| crystal | space group | system | lab value | method | remark | result |
|---|---|---|---|---|---|---|
| bcc gold | - | - | - | DFT-LDA | - | density of states within about 0.2 eV of the Fermi level 0.295 states/eV per atom; mean Fermi velocity 13.62 10⁵ m/s; elastic constant C11 197.3 GPa; elastic constant C12 197.0 GPa; elastic constant C44 94.45 GPa |
| TiPt2NiSi4 | Pm | +2.4% biaxial strain in the (010) plane | - | r2SCAN meta-GGA | - | density of states within about 0.2 eV of the Fermi level 0.567 states/eV per atom |
| CsCl-type ruthenium aluminide | - | +0.5% (111) biaxial strain | - | DFT (PBEsol) | - | density of states within about 0.2 eV of the Fermi level 0.797 states/eV per atom; mean Fermi velocity 5.549 10⁵ m/s; energy relative to the unstrained cell 0.858 meV/atom; mean in-plane stress, positive in tension 2.195 GPa |
| PbNi₃SnS₂ | R3̄m | under biaxial strain of +2.4% in the (0001) plane, other dimensions fixed | - | RPBE | - | density of states within about 0.2 eV of the Fermi level 0.478 states/eV per atom; energy relative to the unstrained cell 7.483 meV/atom; mean in-plane stress, positive in tension 2.697 GPa |
| MnFeGe | P6₃/mmc | +1% (0001) biaxial strain | - | LAK | - | density of states within about 0.2 eV of the Fermi level 0.931 states/eV per atom; spin polarisation near the Fermi level -67.28 %; largest spin moment on one atom 3.384 μB |
| CuAgAl | Pmmm | - | - | r2SCAN meta-GGA | - | density of states within about 0.2 eV of the Fermi level 0.323 states/eV per atom; mean Fermi velocity 9.576 10⁵ m/s |
| CoPd3 | Pm-3m | - | - | DFT (PBEsol) | doubtful | density of states within about 0.2 eV of the Fermi level 1.569 states/eV per atom; mean Fermi velocity 2.326 10⁵ m/s |
| TiPtSe₂Te₂ | Pm | - | - | PBE+D3(BJ) | doubtful | density of states within about 0.2 eV of the Fermi level 0.206 states/eV per atom |
| CaCuH₃ | Pm3̄m | - | - | DFT (PBE) | - | density of states within about 0.2 eV of the Fermi level 0.037 states/eV per atom |
| RbCuAlN₂ | P4̄m2 | under biaxial strain of +1.5% in the (001) plane, other dimensions fixed | - | DFT (PBEsol) | - | density of states within about 0.2 eV of the Fermi level 0.607 states/eV per atom; energy relative to the unstrained cell 3.162 meV/atom; mean in-plane stress, positive in tension 1.379 GPa |
| ordered Mg₀.₂₅Cd₀.₂₅Zn₀.₅O | P4mm | - | - | DFT (PBEsol) | - | density of states within about 0.2 eV of the Fermi level 0.076 states/eV per atom |
| CdAl | Fd3̄m | - | - | DFT (PBEsol) | doubtful | density of states within about 0.2 eV of the Fermi level 0.353 states/eV per atom |
| CaLa₂Zr | P3̄m1 | - | - | optB88-vdW | - | density of states within about 0.2 eV of the Fermi level 1.239 states/eV per atom; mean Fermi velocity 2.597 10⁵ m/s |
| NbMo₃C₂N₂ | Pm | -2.4% (010) biaxial strain | - | LAK | - | density of states within about 0.2 eV of the Fermi level 0.297 states/eV per atom |
| Fe₂Co₄InSb | R3̄m | [112̄0]–[11̄00] shear strain: +2.25% | - | DFT (PBE) | doubtful | density of states within about 0.2 eV of the Fermi level 0.693 states/eV per atom; spin polarisation near the Fermi level -49.36 % |
| Pt₂Ag₂AlAs | P4mm | -0.5% (100) biaxial strain | - | revPBE | - | density of states within about 0.2 eV of the Fermi level 0.543 states/eV per atom |
| ZrNbCSi | R3m | - | - | PW91 | - | density of states within about 0.2 eV of the Fermi level 0.685 states/eV per atom; mean Fermi velocity 3.427 10⁵ m/s |
| TaNbS5 | Pm | - | - | WC | - | density of states within about 0.2 eV of the Fermi level 0.577 states/eV per atom |
| hcp lanthanum | P6₃/mmc | - | - | DFT (PBE) | - | density of states within about 0.2 eV of the Fermi level 2.038 states/eV per atom; mean Fermi velocity 3.252 10⁵ m/s |
| BiMoN₃ | P4mm | - | - | SCAN | - | density of states within about 0.2 eV of the Fermi level 0.117 states/eV per atom |
| Mn₂NiAuSb₂ | R3m | - | - | LAK | - | density of states within about 0.2 eV of the Fermi level 0.192 states/eV per atom; spin polarisation near the Fermi level 76.52 %; largest spin moment on one atom 4.240 μB |
| hcp iridium | P6₃/mmc | - | - | r2SCAN meta-GGA | - | density of states within about 0.2 eV of the Fermi level 1.173 states/eV per atom; mean Fermi velocity 5.421 10⁵ m/s |
| Sr₂ScReO₆ | Fm3̄m | +0.75% (001) biaxial strain | - | DFT (PBEsol) | - | density of states within about 0.2 eV of the Fermi level 0.426 states/eV per atom; energy relative to the unstrained cell 1.495 meV/atom; mean in-plane stress, positive in tension 2.745 GPa |
| CoPtPdNi | Pmmm | - | - | DFT-LDA | - | density of states within about 0.2 eV of the Fermi level 1.554 states/eV per atom; mean Fermi velocity 2.534 10⁵ m/s; spin polarisation near the Fermi level -69.87 %; largest spin moment on one atom 1.878 μB |
| monoclinic niobium ditelluride | C2/m | - | - | r2SCAN+rVV10 | - | density of states within about 0.2 eV of the Fermi level 0.385 states/eV per atom |
| Cr₂Tl | I4/mmm | under biaxial strain of +3% in the (001) plane, other dimensions fixed | - | DFT (PBEsol) | - | density of states within about 0.2 eV of the Fermi level 1.032 states/eV per atom; mean Fermi velocity 2.814 10⁵ m/s; energy relative to the unstrained cell 30.03 meV/atom; mean in-plane stress, positive in tension 10.14 GPa |
| NiAs-type SnCu | - | - | - | rVV10 | - | density of states within about 0.2 eV of the Fermi level 0.341 states/eV per atom; mean Fermi velocity 10.91 10⁵ m/s |
| Heusler LiAg2In | Fm-3m | - | - | DFT (PBEsol) | - | density of states within about 0.2 eV of the Fermi level 0.273 states/eV per atom; mean Fermi velocity 12.57 10⁵ m/s; Drude plasma energy (mean over directions) 8.219 eV; resistivity times mean free path, ρλ (mean over directions) 9.411 10⁻¹⁶ Ω m² |
| ordered PtNiSi₀.₅Ge₁.₅ | Pm | +1.2% axial strain in the [010] direction | - | RPBE | - | density of states within about 0.2 eV of the Fermi level 0.323 states/eV per atom |
| La2AlAs3 | P-6m2 | at 1.5 GPa | - | DFT (PBEsol) | - | density of states within about 0.2 eV of the Fermi level 0.520 states/eV per atom |
| delta-niobium nitride | - | - | shear modulus 165 GPa (Voigt average of elastic constants measured by neutron scattering), Young's modulus 400 GPa (sound velocity), C11 608 GPa (295 K, neutron scattering), C12 134 GPa (295 K, neutron scattering) | r2SCAN meta-GGA | doubtful: the cell's symmetry or starting geometry may have kept it from a lower structure | density of states within about 0.2 eV of the Fermi level 0.471 states/eV per atom; mean Fermi velocity 8.642 10⁵ m/s; shear modulus (Hill average) 139.2 GPa; Young's modulus (Hill average) 365.3 GPa; elastic constant C11 689.2 GPa; elastic constant C12 142.3 GPa |
| In2Sb2SeTe5 | Pm | - | - | PBE+D3(BJ) | doubtful | density of states within about 0.2 eV of the Fermi level 0.128 states/eV per atom |